{"formula": "4H-zinc sulfide", "case": "+1.2% (0001) biaxial strain", "observed": "unstrained ZnS (4-layer polytype, P63mc): volume = 19.81 Å³/atom (diffraction)", "xc": "PET-OMat-S (machine-learned potential)", "average volume per atom [Å^3/atom]": 20.6}
{"formula": "CuAuZnSnSe₄", "sg": "I-4", "xc": "PET-MAD-S 1.6 (machine-learned potential)", "average volume per atom [Å^3/atom]": 24.5}
{"formula": "Li₂CdSiSeSTe₂", "sg": "Cm", "xc": "r2SCAN", "average volume per atom [Å^3/atom]": 26.1}
{"formula": "W3Mo5", "sg": "Im-3m", "xc": "PBEsol", "average volume per atom [Å^3/atom]": 15.5}
{"formula": "La₂CoIrGe₂", "sg": "P-4m2", "xc": "PBEsol", "average volume per atom [Å^3/atom]": 20.6}
{"formula": "ordered ZnS₀.₅Te₀.₅", "sg": "C2", "xc": "PBEsol", "average volume per atom [Å^3/atom]": 23.3}
{"formula": "Y₃Ir₂Zn", "sg": "P4/mmm", "xc": "MACE-MPA-0 (machine-learned potential)", "average volume per atom [Å^3/atom]": 21.0}
{"formula": "LiNbO3-type ZnTiO3", "sg": "R3c", "xc": "PET-MAD-S 1.6 (machine-learned potential)", "average volume per atom [Å^3/atom]": 10.3}
{"formula": "Y₂CBr₂", "sg": "R-3m", "xc": "r2SCAN+D3(BJ)", "average volume per atom [Å^3/atom]": 23.6}
{"formula": "AlB2-type scandium diboride", "sg": "P6/mmm", "case": "+3% [0001] uniaxial strain", "observed": "unstrained ScB2 (P6/mmm): volume = 10.08 Å³/atom (diffraction)", "xc": "OFR2", "average volume per atom [Å^3/atom]": 10.3}
{"formula": "D019 Ti3In", "sg": "P63/mmc", "xc": "HSE03", "average volume per atom [Å^3/atom]": 17.9}
{"formula": "ordered ZnS₀.₆Te₀.₄", "sg": "C2", "xc": "LDA", "average volume per atom [Å^3/atom]": 21.8}